First-principles data

Crystal & Space group & Case & Functional & Remark & Result & observed \\
\hline
Nb4CuGa & I422 & - & SCAN+rVV10 & - & formation energy -0.2 eV per atom & - \\
HgMgO₂ & R3̄m, No. 166 & at 12 GPa & DFT-r2SCAN & - & cell volume per atom 12 A^3/atom & - \\
MgZrTiO5 & Cmc21 & - & DFT-r2SCAN & - & calculated band gap Eg 3.7 eV & - \\
ZnCu₄Sc & F4̄3m, No. 216 & - & r2SCAN+rVV10 & - & DOS near EF (about ±0.2 eV) 0.474 states/eV per atom & - \\
BeTe & P4₂/mnm, No. 136 & -1% uniaxial strain along [110] & DFT-r2SCAN & - & low-frequency dielectric constant 8 & - \\
CdZnSn & P63mc & - & DFT-r2SCAN & - & ρλ along the c-axis 12.13 10⁻¹⁶ Ω m² & - \\
Fe₂Na₂OS₂ & I4/mmm, No. 139 & - & DFT-PBEsol & - & polycrystalline transverse sound velocity 2.907 km/s; Debye temperature from elastic wave velocities 387.1 K & - \\
GaSrB₂S₂O₄ & P1̄, No. 2 & - & DFT-PBEsol & - & bulk modulus K 84 GPa & - \\
monoclinic Ga₂S₃ & - & -1% uniaxial strain along [010] & DFT-HSE06 & without LO-TO splitting & highest-frequency Γ mode without LO–TO splitting 410 cm-1 & unstrained Ga2S3 (Cc): highest zone-centre phonon 411 cm⁻¹ (powder, infrared spectroscopy) \\
GaBN₂ & Pmc2₁, No. 26 & - & PBEsol+D3(BJ) & doubtful: it includes the strain energy of another functional's geometry & enthalpy of mixing ΔH_mix from the P63mc end members GaN and BN 240.5 meV atom⁻¹ & - \\
FeNbP & F4̄3m, No. 216 & - & DFT-r2SCAN & - & lowest q = 0 optical phonon frequency ν_opt (minus sign if imaginary) 292.6 cm-1; isotropic average of the lattice thermal conductivity tensor at room temperature 29.73 W/(m K); κl,avg (300 K, no isotope scattering) 30.11 W/(m K) & - \\
1T-NbTe₂ & - & at 2 GPa & HSE06+D3(BJ) & - & DOS near EF (about ±0.2 eV) 0.477 states/eV per atom; average band velocity magnitude at EF 6.092 10⁵ m/s & - \\
Cr₄Te₅Se₃ & R3, No. 146 & - & DFT-HSE06 & - & cell volume per atom 23 A^3/atom & - \\
Sc₃Sb₂ & R3̄m, No. 166 & - & OFR2 & - & DOS near EF (about ±0.2 eV) 0.963 states/eV per atom & - \\
RuMgO₄F & C2/m, No. 12 & - & AM05 & - & DOS near EF (about ±0.4 eV) 0.524 states/eV per atom; spin polarization P close to the Fermi level 33.73 %; largest local spin magnetic moment μ_spin 0.479 μB & - \\
Ga₂Se₂Te & R3m, No. 160 & - & EV93 & - & DOS near EF (about ±0.2 eV) 0.259 states/eV per atom & - \\
Al₃InSb₄ & Pmm2, No. 25 & +1.6% uniaxial strain along [100] & PBEsol+D3 & - & strain energy 1.840 meV atom⁻¹; σ_uniaxial (tensile > 0) 1.154 GPa & - \\
MoN₂ & Fd3̄m, No. 227 & - & PET-MAD-S 1.6 (machine-learned potential) & - & formation energy -0.2 eV per atom & - \\
InCuPt₂ & P4/mmm, No. 123 & - & DFT-PBEsol & without LO-TO splitting & highest-frequency Γ mode without LO–TO splitting 197 cm-1 & - \\
RuSe2 & Pa-3 & - & DFT-PBEsol & - & cell volume per atom 17 A^3/atom & volume 17.42 Å³/atom (diffraction) \\
Ru5Pt & P-6m2 & - & MACE-MPA-0 (machine-learned potential) & - & bulk modulus K 323 GPa & - \\
MoTaCN & P3̄m1, No. 164 & - & PET-MAD-S 1.6 (machine-learned potential) & - & lowest q = 0 optical phonon frequency ν_opt (minus sign if imaginary) 86.72 cm-1 & - \\
Zn₂NiCo₃Sc₆ & I4mm, No. 107 & - & DFT-r2SCAN & doubtful & cell volume per atom 17 A^3/atom & - \\
SrCaGe & F4̄3m, No. 216 & - & DFT-r2SCAN & - & calculated band gap Eg 0.7 eV & - \\
MgAgAuY & F4̄3m, No. 216 & - & r2SCAN-L & - & calculated band gap Eg 0.0 eV & - \\
InGaS₂ & R3̄m, No. 166 & - & MACE-MPA-0 (machine-learned potential) & - & elastic stiffness c44 13.19 GPa; Voigt-Reuss-Hill Poisson ratio ν_VRH 0.346; longitudinal acoustic velocity (polycrystalline average) 3.999 km/s; polycrystalline transverse sound velocity 1.940 km/s; Debye temperature from elastic wave velocities 232.7 K & - \\
GaBa₂ & I4/mcm, No. 140 & - & DFT-r2SCAN & - & DOS near EF (about ±0.2 eV) 0.875 states/eV per atom; polarization-averaged intraband plasma energy 2.610 eV; intraband plasma frequency ωp (E ∥ ab) 2.343 eV; intraband plasma frequency ωp (E ∥ c) 3.075 eV; direction-averaged ρλ 30.71 10⁻¹⁶ Ω m²; ρ0λ within the basal plane 38.14 10⁻¹⁶ Ω m² & - \\
SrMgSi & F-43m & - & PET-OMat-S (machine-learned potential) & - & enthalpy of mixing ΔH_mix from the Fm3̄m end members Mg₂Si and Sr₂Si -6.809 meV atom⁻¹ & - \\
Zn₇HgS₆Te₂ & P3m1, No. 156 & +2% biaxial strain in the (0001) plane & DFT-HSE06 & - & calculated Eg^dir 1.046 eV & - \\
PdBaGe₃ & I4mm, No. 107 & - & DFT-r2SCAN & - & unit-cell parameter a 4.589 Å; c-axis lattice parameter 10.36 Å; density 7.029 g/cm3; mean nearest-neighbour (NN) spacing 2.733 Å; shortest Ba–X distance (X in the first shell) 3.423 Å; longest center-to-vertex distance in the Ba coordination polyhedron 3.659 Å & a = 4.551 Å (single crystal, single-crystal X-ray diffraction) \\
Pd₇Ti & Fm3̄m, No. 225 & +3% biaxial strain in the (001) plane & GFN1-xTB (tight binding) & - & cell volume per atom 16 A^3/atom & - \\
Pt₃Ti₃GeSi₂ & Imm2, No. 44 & - & GW (G₀W₀@r2SCAN) & - & calculated band gap Eg 1.4 eV & - \\